Simulation summary

DD-RSH-CAM with spin-orbit coupling run on MgZr2O5 (Cmcm) finished: computed band gap = 7.77 eV
HSE run on K2AsS3 (C2/m) finished: computed band gap = 2.98 eV
r²SCAN run on Sr3BiO6 (R-3) finished: computed band gap = 0.00 eV
DD-r²SCANH with spin-orbit coupling run on RhSbS (P213) finished: computed band gap = 1.29 eV
HSE run on Ba3BiBO3 (P63/mmc) finished: computed band gap = 2.29 eV
r²SCAN run on Sc2NiPt (Fm-3m) finished: computed band gap = 0.00 eV
HSE run on SnTe2 (P-3m1) finished: computed band gap = 0.00 eV
HSE run on STAS (Sr3Al3TaSi2O14) finished: computed band gap = 6.42 eV
DD-r²SCANH with spin-orbit coupling run on K2AuP (Cmcm) finished: computed band gap = 1.79 eV
HSE run on CaZn2N2 (P-3m1) finished: computed band gap = 1.87 eV [experimental value: band gap = 1.8 eV (trigonal P-3m1, powder, 300 K, diffuse reflectance)]
HSE run on BaPdS2 (Cmcm) finished: computed band gap = 1.50 eV
HSE run on ZrGeTe4 (Cmc21) finished: computed band gap = 0.66 eV [experimental value: band gap = 0.5 eV (photoresponse onset)]
r²SCAN run on CoZn3 (I4/mmm) finished: computed band gap = 0.00 eV
DD-RSH-CAM with spin-orbit coupling run on alpha-gallium germanium telluride finished: computed band gap = 0.96 eV
r²SCAN run on NaTlO (P63mc) finished: computed band gap = 1.33 eV
DD-RSH-CAM run on C4N6 (Cmce) finished: computed band gap = 5.62 eV